First-principles data

## SnS, ultrathin sheet, biaxially strained in plane by -0.75%
PBEsol results
directionally averaged hole effective mass (harmonic mean): 0.151 m_0
total energy per atom referenced to zero strain: 1.063 meV/atom
mean in-plane 2D stress (positive = tensile): -0.374 N/m

## MnNi [R-3m, #166], in the unit cell of MoNi
PBE results
average band velocity magnitude at EF: 2.753 10⁵ m/s
spin polarisation in the vicinity of the Fermi level: -29.46 %
largest single-site spin moment (m_max): 3.145 Bohr magnetons

## Mg3ZnF8 [Immm, #71]
PBEsol results
remark: doubtful
directionally averaged hole effective mass (harmonic mean): 2.801 m_0

## MgCuSn [F-43m]
PBEsol results
unit-cell parameter a: 6.153 Å
mass density: 5.891 g/cm3
mean nearest-neighbour distance: 2.664 Å
lab value: a = 6.22 Å

## ZnGeN2 [R3m]
PET-OMat-S (machine-learned potential) results
remark: without LO-TO splitting
maximum zone-center phonon frequency (no LO-TO splitting): 732 cm⁻¹
lab value: ZnGeN2 (Pna21): highest zone-centre phonon = 785.9 cm⁻¹ (single crystal, polarized micro-Raman)

## YFeO3 [P63/mmc], +3% biaxial strain in the (0001) plane
r2SCAN results
remark: not the ground state
unit-cell parameter a: 3.651 Å
unit-cell edge length c: 11.20 Å
mass density: 4.952 g/cm3
mean nearest-neighbour distance: 2.012 Å
smallest first-neighbour distance of yttrium: 2.298 Å
maximum first-shell bond length around yttrium: 2.298 Å
lab value: unstrained YFeO3 (P63/mmc): a = 3.51, c = 11.759 Å (Rietveld refinement of powder diffraction); unstrained YFeO3 (perovskite, Pnma): density = 5.667 g/cm³ (from unit-cell volume)

## CsCl-type GdZn
LDA results
calculated band gap: 0.00 eV

## CaMgGe [F-43m, #216]
r2SCAN results
bulk elastic modulus: 45 GPa

## Zr2PtCu [P4/mmm, #123]
PBE results
unit-cell parameter a: 3.353 Å
unit-cell edge length c: 6.471 Å
mass density: 10.07 g/cm3
mean nearest-neighbour distance: 2.862 Å

## KNaFeF4 [I4mm, #107], [001] axis strained uniaxially by +1%
SevenNet-l3i5+D3(BJ) (machine-learned potential) results
total energy per atom referenced to zero strain: 0.329 meV/atom
σ (uniaxial, tension positive): 0.685 GPa

## Sn3Si5 [Cm, #8], [100] axis strained uniaxially by -2.4%
PBE results
remark: doubtful
D(E) averaged from about 0.4 eV below to about 0.4 eV above EF: 0.104 states/eV per atom

## CaSr4 [R-3m, #166]
r2SCAN results
volume: 54.0 Å³ per atom

## Sn3SiC4 [P-43m, #215], -1.6% biaxial strain parallel to (001)
LDA results
volume: 13.8 Å³ per atom

## CoAg [Pmma, #51]
PBE results
volume: 14.6 Å³ per atom

## LaRu2Cd2B [P4/mmm, #123], +1.5% biaxial strain parallel to (001)
PET-MAD-S 1.6 (machine-learned potential) results
total energy per atom referenced to zero strain: 5.536 meV/atom
average in-plane normal stress (+ tensile, − compressive): 3.182 GPa

## Ge7Si [P3m1], +1% biaxial strain in the (0001) plane
GFN1-xTB (tight binding) results
volume: 24.4 Å³ per atom

## SnZnS2 [P-6m2, #187]
vdW-DF-cx results
calculated minimum vertical band gap: 0.708 eV

## FeNiB2 [Pmn21, #31], +1.2% biaxial strain parallel to (001)
PBE results
volume: 8.0 Å³ per atom

## Sn3ZnO4 [Pmm2, #25], -2.25% biaxial strain parallel to (001)
r2SCAN+rVV10 results
calculated band gap: 0.32 eV

## L10 NiFe [P4/mmm]
EAM (force field) results
remark: without LO-TO splitting
maximum zone-center phonon frequency (no LO-TO splitting): 297 cm⁻¹

## MgVPCl [P4/mmm, #123], -1.5% biaxial strain parallel to (001)
PBE results
strain perpendicular to the (001) plane: 0.387 %

## W3ZrSe4Te4 [P3m1, #156]
PW91 results
remark: doubtful: it includes the strain energy of another functional's geometry
ΔHf: -0.43 eV per atom

## ZnSiSb2 [P4/mmm]
PBEsol results
volume: 20.7 Å³ per atom

## BaSn3O4 [Cm, #8]
LDA results
remark: doubtful: it includes the strain energy of another functional's geometry
ΔHf: -1.71 eV per atom

## IrSi [P213]
PET-MAD-S 1.6 (machine-learned potential) results
polycrystalline longitudinal sound velocity: 4.813 km s⁻¹
S-wave velocity of the polycrystalline material: 2.390 km s⁻¹
Debye temperature from elastic constants: 336.8 K

## Ni3PdIn2 [I4mm]
PBE results
remark: doubtful: it includes the strain energy of another functional's geometry
ΔHf: -0.10 eV per atom

## wurtzite GaN, [1-100] axis strained uniaxially by +2%
HSE06@PBE results
calculated minimum vertical band gap: 2.793 eV
lab value: unstrained GaN (hexagonal, P63mc): band gap = 3.4 eV

## InSnTe2 [P4/mmm, #123]
PBEsol results
remark: without LO-TO splitting
maximum zone-center phonon frequency (no LO-TO splitting): 104 cm⁻¹

## In4GaSb5 [Cm, #8]
PBE results
unit-cell parameter a: 15.35 Å
unit-cell parameter b: 4.647 Å
unit-cell edge length c: 11.34 Å
mass density: 5.374 g/cm3
mean nearest-neighbour distance: 2.803 Å
angle β between the conventional lattice vectors a and c: 119.6 degrees

## TaTi3Si4 [Pmmm]
PET-OMat-S (machine-learned potential) results
bulk elastic modulus: 141 GPa

## TaCu [C2/m], +2% biaxial strain in the (010) plane
MACE-MPA-0 (machine-learned potential) results
volume: 15.6 Å³ per atom

## TiNbAlC [P-3m1, #164], [0001] axis strained uniaxially by +3.6%
r2SCAN results
volume: 14.5 Å³ per atom